Formula; Symmetry; Case; Theory; Remark; Volume [Å³/atom]; expt.
SnFe2SrO6; P4/mmm; -; PET-OMat-S (machine-learned potential); -; 11.8; -
LiAu2Sb2; I4/mmm; at 2 GPa; PBE; doubtful; 24.2; -
Ni3Ho3Sb4; I-43d; -; PBE; -; 21.1; -
MoTa5C3N3; P3m1; -2% axial strain in the [11-20] direction; PET-OMat-S (machine-learned potential); -; 10.7; -
ordered In0.75Ga0.25Se0.625S0.375; Pm; -; PET-OMat-S+D3(BJ) (machine-learned potential); -; 27.1; -
In2Si2O7 (indium disilicate); Fd-3m; at a pressure of 6 GPa; r²SCAN; -; 9.4; In2Si2O7 (C2/m) at ambient pressure: volume 11.89 Å³/atom (300 K, diffraction)
LaAgOS (lanthanum silver oxysulfide); P3m1; -; r2SCAN+D3(BJ)-ATM; -; 21.9; LaAgOS (P4/nmm): volume 18.74 Å³/atom (diffraction)
PbSiC2; P3m1; -; LDA; -; 13.8; -